Calculations on a (100)-oriented TiVO₄ surface (Pmn2₁) (8.7 Å thick film) with DFT-PBE yield a magnetic moment of 0.17 μB/atom.

Calculations on a 2D sheet of Sc₂Ge₂S₅ (P-3m1) (1L) with rev-vdW-DF2 yield an ionization potential of 6.29 eV.

With DFT-PBEsol, we obtain for Mg2HgZnSe4 (Cm) a formation energy of -0.80 eV/atom.

With DFT-PBEsol, we obtain for a (11-20)-oriented NiCdZnSn surface (P3m1) (4.2 Å thick film) a mean distance to the nearest neighbour of 2.476 Å, a distance between the film's outermost nuclei of 2.388 Å and a shortest distance between two atoms of 2.416 Å.

Calculations on YNbO4 (P2/c) with MACE-MPA-0 (machine-learned potential) yield a bulk modulus of 143 GPa.

Calculations on a (001) film of SnGeO4 (about 8 Å thick ({101} on the underlying tetragonal axes), with S for the outermost O) with DFT-PBE yield an electron affinity of 5.70 eV.

With AM05, we obtain for SiGe₂N₄ (I-42d) a calculated band gap of 2.39 eV.

With optB88-vdW, we obtain for Se_N (next to 2 Nb and 4 Ti) in Ti₅NbC₃N₃ (Cm) (doped with 11.1% selenium) a density of states within about 0.4 eV of the Fermi level of 0.359 states/eV per atom.

With DFT-PBE, we obtain for Nᵢ× in YSc₂In₃N₆ (P3m1) (36 atoms per supercell, pure elements as reference) (remark: doubtful: it includes the strain energy of another functional's geometry) a formation energy of 2.97 eV.

Calculations on a sheet of α-SnS (Pnma) (2 layers) with HSE06@PBE yield an electron affinity of 3.09 eV. When SnS (Pnma) is measured, the electron affinity is 3.65 eV (single crystal, 300 K, XPS and IPES).

Calculations on S_Se× in a sheet of ordered GaSe₀.₅S₀.₅ (supercell of 32 atoms) with DFT-PBEsol yield an ionization potential of 6.02 eV.

With DFT-PBE, we obtain for Al_Zn in a sheet of MgMnZn₂Cl₈ (substitution level 1/6) a net spin moment of the cell of 14 μB and a largest spin moment on one atom of 4.194 μB.

With DFT-PBE, we obtain for Al_Si in ordered Sn₀.₅Si₀.₅C (R3m) (substitution level 1/7) a substitution energy of 0.57 eV.

Calculations on Al_Cd (next to 4 Br and 2 S) in CdSbS₂Br (C2/m) (substitution level 1/6) with DFT (r2SCAN) yield a substitution energy of 0.12 eV.

With DFT (r2SCAN), we obtain for a slab model of the (001) surface of cesium iodide (CsI) (thickness of about 12 Å, with substitution of the outermost Cs by Rb) an electron affinity of 1.50 eV.

With RPBE, we obtain for corundum-type In2O3 (R-3c) a volume of 13.9 Å³/atom. As measured, In2O3 (R-3c) has a volume of 12.61 Å³/atom (diffraction).

Calculations on C_B in LaRu₃B₂ (P6/mmm) (substitution level 1/12) with DFT-PBE yield a density of states within about 0.4 eV of the Fermi level of 0.699 states/eV per atom.

With DFT-PBE, we obtain for Ag₄Pb₂HfSnSe₈ (C2) a density of 5.926 g/cm³, a mean distance to the nearest neighbour of 2.647 Å, a lattice constant a of 8.822 Å, a lattice constant b of 12.78 Å, a lattice constant c of 8.823 Å and a β of the conventional cell of 90.02 °.

Calculations on a (010)-oriented Zr₂Ti₂NbN₅ surface (Immm) (8.8 Å thick film) with DFT-PBE yield a work function of 2.55 eV.

With DFT (LDA), we obtain for v_O× (site 4 of 4) in Mg₄CdCuO₆ (P2/m) (supercell of 24 atoms) (remark: doubtful) a net spin moment of the cell of 0.001 μB.

With optB88-vdW, we obtain for a (010)-oriented ordered Ta₀.₅Nb₀.₅Al₃ surface (C2/m) (9.6 Å thick film) a calculated band gap of 0.00 eV.

With RPBE, we obtain for a (110)-oriented Ti₂HfCN₂ surface (I4/mmm) (4.4 Å thick film) a work function of 2.40 eV.

With SevenNet-l3i5 (machine-learned potential), we obtain for a (11-20)-oriented ZnPbNP surface (P3m1) (5.7 Å thick film) a surface energy of 0.44 J/m2.

Calculations on a (100)-oriented BaLiTeF surface (P4/nmm) (8.9 Å thick film) with DFT-PBE (remark: doubtful: it includes the strain energy of another functional's geometry) yield a surface energy of 0.54 J/m2.